Simulation summary

At the r2SCAN level, Ti4CN3 [C2/m, monoclinic] (+2.4% biaxial (001) strain at constant perpendicular cell length) shows an electronic density of states near the Fermi level (within about 0.2 eV) of 0.373 states/eV per atom.
According to PBE, Cu2TlSe2 [I4/mmm, tetragonal] has an electronic density of states near the Fermi level (within about 0.2 eV) of 0.490 states/eV per atom.
According to PBEsol, Zr2Ti2VN5 [R-3m, rhombohedral] ((0001) plane strained biaxially by -0.8%) has an electronic density of states near the Fermi level (within about 0.2 eV) of 0.450 states/eV per atom, an E(ε) − E(0) of 1.953 meV per atom and an average in-plane normal stress (+ tensile, − compressive) of -3.929 GPa.
According to Stillinger-Weber (force field), CdZn2S3 [P3m1, trigonal] has a polycrystalline shear modulus in the Voigt-Reuss-Hill approximation of 34.51 GPa, a polycrystalline Young's modulus (Hill) of 90.77 GPa, a c11 of 136.7 GPa, a c12 of 56.37 GPa, a c13 of 54.73 GPa and a c33 of 131.9 GPa.
At the LDA level, Hf4VCN4 [R3m, rhombohedral] shows a total magnetic moment per atom of 0.00 μ_B/atom.
At the PBE level, a sheet of SnO2 (-1% uniaxial strain in its plane, at right angles to a shortest lattice vector) (remark: doubtful) shows a m_h* (harmonic average over directions) of 3.735 m_0.
At the PBE level, V2InC [P63/mmc] (-1.5% uniaxial strain along [1-100]) shows an electronic density of states near the Fermi level (within about 0.2 eV) of 0.648 states/eV per atom, an E(ε) − E(0) of 2.367 meV per atom and a uniaxial stress (+ tensile, − compressive) of -4.079 GPa.
At the LDA level, Al2NP [P-4m2, tetragonal] shows a c33 of 166.5 GPa, a c44 of 87.04 GPa, a ν_VRH of 0.297, a Vickers hardness predicted by an empirical model of 9.203 GPa, a longitudinal sound speed in the polycrystalline material of 8.627 km s⁻¹ and an aggregate shear-wave velocity V_S of 4.639 km s⁻¹.
According to r2SCAN, a freestanding sheet of ordered In0.5Ga0.5Te (remark: doubtful) has an ionization potential (IP) of 5.61 eV.
At the PET-MAD-S 1.6 (machine-learned potential) level, tungsten mononitride (WN) [P6_3mc, hexagonal] shows a V/N of 10.1 A^3/atom. As measured, WN (P-6m2) has a volume of 10.23 Å³/atom (diffraction).
According to r2SCAN, ordered Hf0.5Ti0.5O2 [Pmc2_1, orthorhombic] ((100) plane strained biaxially by -1.5%) has a static k value of 17.6. Experiment gives unstrained Hf0.5Ti0.5O2 (phase not stated) a static permittivity of 34.6 (ceramic, furnace-cooled (low) form).
At the PET-OMAD-S (machine-learned potential) level, La2Sb [I4/mmm, tetragonal] ((001) plane strained biaxially by -0.8%) shows a V/N of 31.4 A^3/atom. As measured, unstrained La2Sb (I4/mmm) has a volume of 32.32 Å³/atom (diffraction).
At the BLYP level, HfV3O8 [Pmmm] shows an electronic density of states near the Fermi level (within about 0.4 eV) of 0.547 states/eV per atom, a spin polarisation near the Fermi level of 97.58 % and a highest spin magnetic moment among all atomic sites of 1.090 μ_B.
At the WC level, RhCo2 [C2/m, monoclinic] shows an electronic density of states near the Fermi level (within about 0.2 eV) of 1.411 states/eV per atom, a spin polarisation near the Fermi level of -37.87 % and a highest spin magnetic moment among all atomic sites of 1.853 μ_B.
At the MACE-MPA-0 (machine-learned potential) level, InGa2AlO6 [Cm, monoclinic] (-1% uniaxial strain parallel to [001]) shows a V/N of 11.4 A^3/atom.
At the PET-OMat-S (machine-learned potential) level, L12 PdCu3 [Pm-3m, cubic] ((001) plane strained biaxially by +1%) (remark: without LO-TO splitting) shows a maximum zone-center phonon frequency (no LO-TO splitting) of 232 cm⁻¹.
At the PBEsol level, MgInAlO4 [Imma, orthorhombic] (-2% uniaxial strain parallel to [001]) shows a unit-cell edge length a of 5.967 angstrom, a b-axis lattice constant of 6.182 angstrom, a unit cell dimension c of 8.443 angstrom, a density of 4.907 g/cm3, a mean NN distance of 1.971 angstrom and a minimum distance from Al to its nearest neighbors of 1.901 angstrom.
At the PBEsol level, Cd3Zn3S5Se [Pmm2, orthorhombic] (external pressure of 8 GPa) shows a V/N of 16.9 A^3/atom.
At the SevenNet-l3i5 (machine-learned potential) level, PbTiO2Te [Pmm2, orthorhombic] (remark: without LO-TO splitting) shows a maximum zone-center phonon frequency (no LO-TO splitting) of 776 cm⁻¹.
At the PBEsol+U level, Cu4ScGa3O8 [P-3m1, trigonal] shows an effective mass of electrons of 0.46 m_0.
At the PBEsol level, MgAlCH [P4/mmm, tetragonal] (+1.5% uniaxial strain parallel to [110]) shows an average transverse strain of -0.447 %.
According to Stillinger-Weber (force field), CdZnSeTe [Ima2, orthorhombic] has a relative energy vs. Pmm2 ordering of 1.692 meV per atom.
According to PBE, Nb3Te4 [P63/m] (+1.5% biaxial strain in the (0001) plane, other dimensions held) has a mean NN distance of 2.804 angstrom, a minimum distance from Te to its nearest neighbors of 2.783 angstrom and a largest Te–ligand distance in the first coordination shell of 3.038 angstrom.
According to PBEsol, yttrium disilicate (Y2Si2O7) [P2_1/m, monoclinic] (+1% uniaxial strain parallel to [100]) has a V/N of 12.8 A^3/atom. Measurements on unstrained Y2Si2O7 (P21/m) find a volume of 12.79 Å³/atom (diffraction).
At the PET-OMat-S (machine-learned potential) level, TiVMnCu [P4mm, tetragonal] shows a formation energy per atom of -0.12 eV atom⁻¹.
According to PBE+U, MnAlF5 [Cmcm] has a formation energy per atom of -3.49 eV atom⁻¹.
According to MACE-MPA-0 (machine-learned potential), Fe7Mo [Im-3m, cubic] (remark: without LO-TO splitting) has a maximum zone-center phonon frequency (no LO-TO splitting) of 256 cm⁻¹.
According to PET-OMAD-S (machine-learned potential), magnesium oxide (MgO) has an energy difference ΔE with respect to the P42/mnm phase of -148.9 meV per atom.
According to PBEsol, tungsten tetraboride (WB4) [Immm, orthorhombic] ((001) plane strained biaxially by +0.75%) has an electronic density of states near the Fermi level (within about 0.2 eV) of 0.083 states/eV per atom, an E(ε) − E(0) of 1.978 meV per atom and an average in-plane normal stress (+ tensile, − compressive) of 4.946 GPa.
According to PBE+D3(BJ), Al4TeSe2S [P3m1] has a m_h* (harmonic average over directions) of 0.312 m_0.
At the HSE03 level, LiCdCoF6 [P-31c, trigonal] (spin-paired calculation) shows a calculated minimum direct band gap of 4.731 eV.
According to LDA, Sc3B5N8 [P3m1, trigonal] has a calculated energy gap of 0.00 eV.